Calculated properties

| Formula | Space group | System | Functional | Remark | Result | experiment |
|---|---|---|---|---|---|---|
| Ga2PAs | Cm | - | r²SCAN | - | formation energy per atom -0.48 eV/atom | - |
| BaCaOTe | #186 | - | HSE | - | elastic modulus C13 30.10 GPa; elastic modulus C33 60.03 GPa; elastic modulus C44 22.69 GPa; VRH Poisson's ratio 0.321; isotropic aggregate V_P 3.707 km/s; polycrystalline shear wave velocity 1.905 km/s | - |
| CdO4Sn3 | #38 | - | r2SCAN+rVV10 | - | formation energy per atom -1.32 eV/atom | - |
| HfO8SiSn2 | #44 | - | GGA-PBEsol | - | hole eff. mass (directional harmonic avg.) 1.531 m₀; Voigt–Reuss–Hill shear modulus 95.66 GPa; Young's modulus (Voigt–Reuss–Hill average) 249.7 GPa; VRH Poisson's ratio 0.305; isotropic aggregate V_P 6.926 km/s | - |
| AgCsMgTe2 | #119 | - | GGA-PBEsol | - | hole eff. mass (directional harmonic avg.) 0.418 m₀; Voigt–Reuss–Hill shear modulus 12.57 GPa; Young's modulus (Voigt–Reuss–Hill average) 31.98 GPa; elastic modulus C11 51.99 GPa; elastic modulus C12 10.16 GPa | - |
| Mg3O4Zn | #6 | - | r2SCAN+D3(BJ)-ATM | - | average volume per atom 11.7 Å^3/atom | - |
| AlGa4Ni6Sn | #139 | - | MACE-MPA-0 (machine-learned potential) | - | formation energy per atom -0.34 eV/atom | - |
| BiNi6V | #123 | -3% (001) biaxial strain, out-of-plane dimension fixed | r²SCAN | without LO-TO splitting | highest Γ-point phonon frequency 316 cm^-1 | - |
| TiWSi4 | F222 | - | DFT-LDA | - | average volume per atom 13.3 Å^3/atom | - |
| Mg3Cu2In | P4/mmm | -0.75% biaxial strain in the (001) plane | HSE | doubtful: this method may have relaxed the cell to another structure than the given one | strain energy E_s 0.551 meV/atom; mean in-plane stress σ_∥ (positive = tensile) -0.673 GPa | - |
| AgAu3Sc2 | #99 | - | DFT-LDA | doubtful: it includes the strain energy of another functional's geometry | formation energy per atom -0.76 eV/atom | - |
| Na4Zn | #139 | - | r²SCAN | without LO-TO splitting | highest Γ-point phonon frequency 145 cm^-1 | - |
| Ta3Mo5 | Im-3m | - | r²SCAN | - | density of electronic states g(E) within roughly 0.2 eV on either side of the Fermi level 0.484 states/eV per atom; Voigt–Reuss–Hill shear modulus 97.18 GPa; Young's modulus (Voigt–Reuss–Hill average) 258.0 GPa; elastic modulus C11 434.3 GPa; elastic modulus C12 157.1 GPa; elastic modulus C44 76.37 GPa | - |
| BaPb3S6Sr2 | #12 | - | DFT-LDA | doubtful: it includes the strain energy of another functional's geometry | formation energy per atom -1.41 eV/atom | - |
| AuSi2Y2Zn | #187 | - | HSE | without LO-TO splitting | highest Γ-point phonon frequency 337 cm^-1 | - |
| AgCuO10Se4 | #2 | - | SevenNet-0+D3(BJ) (machine-learned potential) | - | Voigt–Reuss–Hill shear modulus 7.83 GPa; Young's modulus (Voigt–Reuss–Hill average) 20.25 GPa; maximum phonon frequency at Γ (simulation cell) 740.4 cm^-1; mixing enthalpy with respect to C2/c AgSe2O5 and C2/c CuSe2O5 0.540 meV/atom; VRH Poisson's ratio 0.293 | - |
| Cd2MgS3 | #156 | ε_biax = -1% in the (0001) plane | MACE-MPA-0 (machine-learned potential) | - | average volume per atom 25.0 Å^3/atom | - |
| AsBiO6RaSr | #146 | - | PET-MAD-S 1.6 (machine-learned potential) | without LO-TO splitting | highest Γ-point phonon frequency 638 cm^-1 | - |
| BeH2 | I-42d | -3.6% uniaxial strain along [100], other dimensions held | HSE | - | computed smallest direct gap 7.023 eV | - |
| CrCo3 | Pm-3m | - | HSE | - | average volume per atom 12.8 Å^3/atom | - |
| tungstia (WO3) | #113 | ε_biax = -2.25% in the (100) plane | r²SCAN | - | average volume per atom 13.5 Å^3/atom | unstrained WO3 (P21/c): volume 13.22 Å³/atom (diffraction) |
| stannite Cu2MnSnSe4 | I-42m | - | N12 | - | net magnetic moment μ 0.58 Bohr magnetons per atom | - |
| NiIn2 | Fm-3m | - | r²SCAN | without LO-TO splitting | highest Γ-point phonon frequency 178 cm^-1 | - |
| molybdenum mononitride (MoN) | #139 | keeping the CrN lattice | HSE03 | - | density of electronic states g(E) within roughly 0.4 eV on either side of the Fermi level 0.597 states/eV per atom; maximum phonon frequency at Γ (simulation cell) 549.9 cm^-1 | - |